Q: What does r2SCAN give for arsenolite (As4O6) [No. 227]?
A: The cell volume per atom is 17.6 Å³/atom.
In the lab, it shows a volume of 16.98 Å³/atom (diffraction).

Q: What does r²SCAN+U give for a Cu1 Ga1 La2 O6(10-10) slab [No. 155]?
A: The surface energy σ is 1.37 J/m^2.